Computed values

1. CoGe (Pm-3m): GGA-PBEsol volume 12.0 Å³/atom
2. Hf5N8Si (R-3m), at 10 GPa: MACE-MPA-0+D3(BJ) (machine-learned potential) volume 11.7 Å³/atom
3. ordered Ta0.5Nb0.5As0.5P0.5 (Imm2): GGA-PBEsol volume 16.3 Å³/atom
4. FeNiPt2 (P4/mmm), at 1.5 GPa: EAM (force field) volume 12.6 Å³/atom
5. tetragonal BaO2 (I4/mmm), -1% uniaxial strain along [100]: PET-OMat-S (machine-learned potential) volume 17.2 Å³/atom; vs expt.: unstrained BaO2 (I4/mmm): volume = 16.52 Å³/atom (diffraction)
6. O5SbTa (I4mm): GGA-PBE volume 19.2 Å³/atom
7. CO2Ti2 (I-4m2), at 4 GPa: LDA volume 11.3 Å³/atom
8. ordered Ga0.5Al0.5P (Pmn2_1): PET-OMAD-S+D3(BJ) (machine-learned potential) volume 19.8 Å³/atom
9. ordered PbGe2.5Si2.5 (P3m1), (0001) biaxial strain, ε = -0.8%: MACE-MPA-0 (machine-learned potential) volume 24.6 Å³/atom
10. BaCaHf2O6 (Amm2): rSCAN volume 14.0 Å³/atom
11. Ti4W3IrSi8 (Pm), +1% uniaxial strain along [010]: r²SCAN volume 14.3 Å³/atom
12. In4Al2P5Sb (Cm): GGA-PBEsol volume 25.0 Å³/atom
13. ordered Ti0.5Hf0.5SSe (P3m1): rev-vdW-DF2 volume 22.1 Å³/atom
14. Al2B2N3Sb (Amm2), at 4 GPa: PET-MAD-S 1.6 (machine-learned potential) (remark: doubtful: it relaxed to a cell whose proportions differ from the given one's by over 8%) volume 13.8 Å³/atom
15. ordered GaP0.5Sb0.5 (R3m): GGA-PBEsol volume 24.2 Å³/atom
16. rock salt InN (Fm-3m): PBE+D3(BJ) volume 12.7 Å³/atom; vs expt.: InN (P63mc): volume = 15.39 Å³/atom (diffraction)
17. Fe4GeSi3 (R3): GGA-PBE volume 11.4 Å³/atom
18. ordered Ga0.75In0.25N (Cm): GGA-PBE volume 12.8 Å³/atom
19. L12 AuCu3 (Pm-3m), +2% uniaxial strain along [001]: r²SCAN volume 13.1 Å³/atom; vs expt.: unstrained AuCu3 (Pm-3m): volume = 13.08 Å³/atom (diffraction)
20. hcp Pt (P6_3/mmc): r²SCAN volume 15.5 Å³/atom; vs expt.: Pt (Fm-3m): volume = 15.08 Å³/atom (diffraction)
21. Fe2MnNi2 (P4/mmm): GGA-PBE (remark: doubtful) volume 11.2 Å³/atom
22. cubic perovskite RbPbCl3 (Pm-3m), at 1 GPa: r²SCAN volume 34.7 Å³/atom
23. Ba3O9SnTi2 (Cmm2), uniaxial [010] strain of +1.2%: r²SCAN volume 13.5 Å³/atom
24. LaO6Pb2Ta (C2/m), (001) biaxial strain, ε = +1.2%: GGA-PBEsol volume 15.3 Å³/atom
25. CdHgAsBr (R3m), -1.2% uniaxial strain along [0001]: PET-OMat-S+D3(BJ) (machine-learned potential) volume 31.2 Å³/atom
26. Sb2SrZr (R-3m): GGA-PBEsol volume 29.0 Å³/atom
27. TaSe4 (P4/mcc): GGA-PBEsol volume 22.0 Å³/atom
28. chalcopyrite GeP2Zn: optB88-vdW volume 20.8 Å³/atom; vs expt.: volume = 20.05 Å³/atom (diffraction)
29. La2LiTl2Zn (P-6m2): MACE-MPA-0 (machine-learned potential) volume 26.1 Å³/atom
30. GaIn2N3 (Cc): GFN1-xTB (tight binding) volume 15.7 Å³/atom
31. Co3Ni2Si10 (C2/m), +1% uniaxial strain along [001]: GGA-PBE volume 13.1 Å³/atom
32. AlNbRuTi (F-43m), at 7.5 GPa: MACE-MPA-0 (machine-learned potential) volume 15.4 Å³/atom